{"compound": "AgCuHgGeTe4", "space_group": "I-4", "method": "r²SCANh", "calculated bandgap energy [eV]": 0.27}
{"compound": "TiScO (10-12)", "space_group": "P-3m1", "method": "r²SCAN", "work function [eV]": 3.32}
{"compound": "AlGaAg2O4", "space_group": "P-3m1", "method": "Boltzmann equation in the hybrid HSE06", "HSE06 BTE fraction of phonon thermal conductivity arising from intermode tunneling at 300 K [%]": 1.06, "highest-to-lowest directional ratio of lattice thermal conductivity κl at 300 K obtained by solving the BTE with HSE06": 1.01, "lattice thermal conductivity along the least conductive direction at 300 K (BTE, HSE06) [W/(m·K)]": 25.87, "mean frequency-normalised phonon linewidth at 300 K from HSE06 Boltzmann transport [%]": 1.21, "average lattice thermal conductivity at 300 K (HSE06) [W/(m·K)]": 25.93}
{"compound": "scandium monoselenide (ScSe)", "space_group": "P6_3/mmc", "system": "spin-orbit: if heavy", "method": "r²SCAN", "ρph(300 K) along the best-conducting direction (r2SCAN, SOC-corrected where applicable) [micro-ohm cm]": 23.27, "resistivity anisotropy ρ_max/ρ_min (r2SCAN, with any spin-orbit correction)": 1.94, "electrical resistivity due to phonon scattering at 77 K in the Ziman approximation, using r2SCAN with any correction for spin-orbit interaction [micro-ohm cm]": 4.77, "temperature coefficient of the phonon-limited resistivity at 300 K (r2SCAN, with any spin-orbit correction) [% per K]": 0.369, "Drude momentum relaxation time of electrons at 300 K in r2SCAN, with any spin-orbit coupling correction included [fs]": 11.1, "unscreened free-carrier plasma energy (r2SCAN meta-GGA, any SOC correction included) [eV]": 3.59}
{"compound": "LiNb2O5", "space_group": "P1", "system": "(-111) surface", "method": "r²SCAN", "specific surface energy [J m⁻²]": 0.88}
{"compound": "GaMg4Na (012)", "space_group": "Pmma", "method": "r²SCAN", "work function [eV]": 3.50}
{"compound": "Fe8TaZr3", "space_group": "R3m", "method": "r²SCAN", "cell volume per atom [A^3/atom]": 14.5}
{"compound": "BaCaGe", "space_group": "Pnma", "method": "HSE06", "calculated smallest valence-to-conduction band separation at the same k-point [eV]": 0.63, "density [g/cm3]": 4.11, "E_hull (compound itself excluded from the hull) [meV atom⁻¹]": -39}
{"compound": "Pd7MnGe2", "space_group": "I4/mmm", "method": "r²SCAN", "largest atomic magnetic moment [Bohr magnetons]": 4.27, "magnetization [T]": 0.00, "Fermi-level spin polarization magnitude [%]": 0.00, "E(lowest non-FM order) − E(FM) [meV per magnetic atom]": -25}
{"compound": "CdMg2TeSe2", "space_group": "Cmc2_1", "method": "DD-RSH-CAM with spin-orbit coupling", "calculated bandgap energy [eV]": 3.31}
{"compound": "Al2Zr3O", "space_group": "P4_132", "method": "r²SCAN", "remark": "without scattering by electrons; metallic, and in good metals electrons carry most of the heat; the lattice part leaves out scattering by electrons, so may be too high", "κ_lat along the a axis at 300 K from the phonon Boltzmann equation in r2SCAN [W/(m·K)]": 9.90, "κL along b at 300 K (r2SCAN, phonon BTE) [W/(m·K)]": 9.90, "lattice thermal conductivity along [001] at 300 K obtained by solving the BTE with r2SCAN force constants [W/(m·K)]": 9.90, "isotropic average of the lattice thermal conductivity tensor at 300 K without isotopic disorder (phonon Boltzmann equation, r2SCAN meta-GGA) [W/(m·K)]": 10.23, "phonon thermal conductivity κph in the direction where it is highest, from the Boltzmann equation with r2SCAN at 300 K [W/(m·K)]": 9.90}
{"compound": "ZnMg4Se5", "space_group": "Cmc2_1", "method": "HSE06", "cell volume per atom [A^3/atom]": 25.7}
{"compound": "SnCuLa3Se7", "space_group": "P6_3", "method": "r²SCAN+rVV10", "¹¹⁹Sn QS [mm/s]": 0.19}
{"compound": "SnBe2GeP4", "space_group": "I-4", "method": "r²SCAN", "cell volume per atom [A^3/atom]": 18.7}
{"compound": "6H perovskite Fe2Ba3TeO9", "system": "temperature: 300", "method": "r²SCAN+U", "relative weight of four-phonon processes in the scattering of heat-conducting phonons at 300 K (r2SCAN+U Boltzmann transport) [%]": 7.4, "r2SCAN+U BTE phonon MFP at 50% thermal conductivity accumulation at 300 K [nm]": 37.4}
{"compound": "MgZr3Zn4", "space_group": "I4/mmm", "method": "r²SCAN", "density [g/cm3]": 6.49, "E_hull (compound itself excluded from the hull) [meV atom⁻¹]": 12, "E_coh per atom [eV per atom]": 3.37, "DOS(EF) [per eV per atom]": 0.34}
{"compound": "Ti2Ge3Si (001)", "space_group": "Amm2", "method": "r²SCAN", "specific surface energy [J m⁻²]": 1.22}
{"compound": "wolframite nickel tungstate", "method": "r²SCAN+DMFT at 600 K with no U on the anions", "DMFT absorption onset (α = 5 μm⁻¹) in the insulating state [eV]": 3.4, "fraction of incident solar energy absorbed by the 200 nm insulating layer in DMFT [%]": 3, "DMFT absorption coefficient at 633 nm [per μm]": 0.0, "R(633 nm) from DMFT [%]": 17, "paramagnetic band gap in the DMFT optical calculation [eV]": 3.2, "measured": "optical gap 3.0 eV (from a Tauc plot that assumes an indirect gap, at room temperature, by optical absorption, on a platelet of compacted powder)"}
{"compound": "Sn3NaSbTe5", "space_group": "R3m", "method": "HSE06", "cell volume per atom [A^3/atom]": 32.3}
{"compound": "GaZn3AgS5", "space_group": "C222_1", "method": "r²SCAN with the gap of HSE06, with independent particles", "largest principal value of the long-wavelength refractive index n∞": 2.35, "single-oscillator energy E0 [eV]": 6.5}
{"compound": "Ti3HfN4", "space_group": "Cmmm", "method": "r²SCAN", "polarization contrast in reflectance at 633 nm [points]": 5, "average interband ε2 from 800 to 2500 nm": 8.9, "average 700–1350 nm optical absorption per particle volume for a small spherical nanoparticle in water [μm² per μm³]": 1.6, "average 400–700 nm optical absorption per particle volume for a small spherical nanoparticle in water [μm² per μm³]": 49.2}
{"compound": "Tb2Te3", "space_group": "Fddd", "method": "r²SCAN", "κ_lat along the a axis at 300 K from the phonon Boltzmann equation in r2SCAN [W/(m·K)]": 2.08, "κL along b at 300 K (r2SCAN, phonon BTE) [W/(m·K)]": 2.30, "lattice thermal conductivity along [001] at 300 K obtained by solving the BTE with r2SCAN force constants [W/(m·K)]": 2.07, "phonon mean free path at 50% cumulative lattice thermal conductivity at 300 K (BTE, r2SCAN) [nm]": 70.8, "isotropic average of the lattice thermal conductivity tensor at 300 K without isotopic disorder (phonon Boltzmann equation, r2SCAN meta-GGA) [W/(m·K)]": 2.16, "proportion of the scattering of heat-conducting phonons due to four-phonon processes at 300 K with the r²SCAN meta-GGA [%]": 5.16}
{"compound": "LaTeI", "space_group": "Pnma", "system": "wavelength: 193, thickness: 2000, diameter: 50, bias: 3, gap: HSE06, bands: semilocal", "method": "a photodiode's simulation (drift-diffusion, with HSE06's gap and AMSET on r²SCAN's bands)", "PD bandwidth [GHz]": 0.36, "quantum efficiency under 193 nm illumination [%]": 100, "bandwidth × quantum efficiency [GHz]": 0.36, "saturation current density J_sat [A/cm²]": 22.0}
{"compound": "CaNiN", "space_group": "P42/mmc", "system": "(103) surface, no spin", "method": "r²SCAN", "specific surface energy [J m⁻²]": 1.54}